Simulation summary

Within r2SCAN+rVV10, CsBeBN2 (Fmmm, No. 69) is found to have a calculated density of 4.08 g/cc, an E_compound − E_competing phases of -7 meV/atom and a cohesive energy (E_coh) of 5.15 eV per atom.
sodium pentafluorotellurate(IV) (Cm, No. 8) was studied in r2SCAN, where its average volume per atom equals 15.3 A^3/atom. In experiments on NaTeF5 (Pnma), the volume is 15.44 Å³/atom (diffraction).